Hf2VCN2 [Cm] by vdW-DF3-opt1 (remark: doubtful: it includes the strain energy of another functional's geometry) -> energy of formation -1.09 eV per atom
C1 Ga2 S1 [I-42d] by PBEsol -> energy of formation -0.19 eV per atom
Cs1 S1 Se1 Y1 [R3m] by MS-B86bl -> energy of formation -1.81 eV per atom
ordered Hf0.5Zr1.5O [C2/m] by r²SCAN -> energy of formation -1.95 eV per atom
Au1 In1 Mg2 [Fm-3m] by MACE-MPA-0 (machine-learned potential) -> energy of formation -0.30 eV per atom
Hg3 Mg3 Se7 Zn1 [R3] by r²SCAN -> energy of formation -0.85 eV per atom
F6 He2 Sr1 Ti1 [Fm-3m] by SevenNet-l3i5 (machine-learned potential) -> energy of formation -2.91 eV per atom
Ga3 La1 Pd2 [P6/mmm] by LAK -> energy of formation -0.76 eV per atom
Ca3 Ga6 Li1 Ru2 [R3m] by PBEsol -> energy of formation -0.40 eV per atom
C1 Li1 O3 [R-3c] by MS2 -> energy of formation -1.38 eV per atom
Cu3 Pt2 [R-3m] by MACE-MPA-0 (machine-learned potential) -> energy of formation -0.13 eV per atom
Al2 As1 B2 N2 Sb1 [Cm] by PET-OMat-S (machine-learned potential) -> energy of formation -0.35 eV per atom
Fe2 Ir1 Ru1 Si4 Sr2 [C222] by HSE06 -> energy of formation -0.49 eV per atom
Al6 Ca1 Pd1 [P4/mmm] by vdW-DF-cx -> energy of formation -0.38 eV per atom
Au3 Ga2 Sr1 [P6/mmm] by PBEsol -> energy of formation -0.48 eV per atom
P3 Rh4 Y1 [P4/mmm] by HSE06 (remark: doubtful: it includes the strain energy of another functional's geometry) -> energy of formation -1.20 eV per atom
ordered Ba0.5Sr0.5In [P4/mmm] by PET-MAD-S 1.6 (machine-learned potential) -> energy of formation -0.57 eV per atom
ordered Ge0.5Si0.5O2 [C222_1] by r²SCAN -> energy of formation -2.37 eV per atom
In1 Li1 Se3 Zr1 [P2_1/m] by r2SCAN+rVV10 -> energy of formation -1.19 eV per atom
Zn4GaGe [Pmmm] by r²SCAN -> energy of formation 0.16 eV per atom
ordered Sr0.25Ca0.75O2 [P2] by r²SCAN -> energy of formation -2.13 eV per atom
In3 Sc2 Sr1 [P4/mmm] by PET-MAD-S 1.6 (machine-learned potential) -> energy of formation -0.53 eV per atom
Ag1 Zr4 [I4/mmm] by HSE06 -> energy of formation -0.02 eV per atom
La4CuGa [P4/mmm] by BEEF-vdW -> energy of formation -0.23 eV per atom
In1 Y4 Zn1 [P4/mmm] by OFR2 -> energy of formation -0.31 eV per atom
Se2 Si1 [I4/mcm] by HSE06+D3(BJ) -> energy of formation -0.45 eV per atom [experiment: Se2 Si1 (Ibam): formation enthalpy = -180 kJ/mol (298 K, thermochemical tables)]
ordered SnS1.5Te0.5 [Pmn2_1] by r2SCAN+rVV10 -> energy of formation -0.44 eV per atom
Ba1 F5 La1 [C2/c] by r2SCAN+SOC -> energy of formation -4.36 eV per atom
Be3 Se1 Te3 Zn1 [R3m] by r²SCAN -> energy of formation -0.54 eV per atom
Ag2 Br3 Cl2 Cs3 [I4/mmm] by LDA -> energy of formation -1.45 eV per atom
Ga1 O4 V1 [I-4] by mBEEF -> energy of formation -2.36 eV per atom
Ba1 O1 Te1 Zn1 [P3m1] by HSE06 -> energy of formation -1.77 eV per atom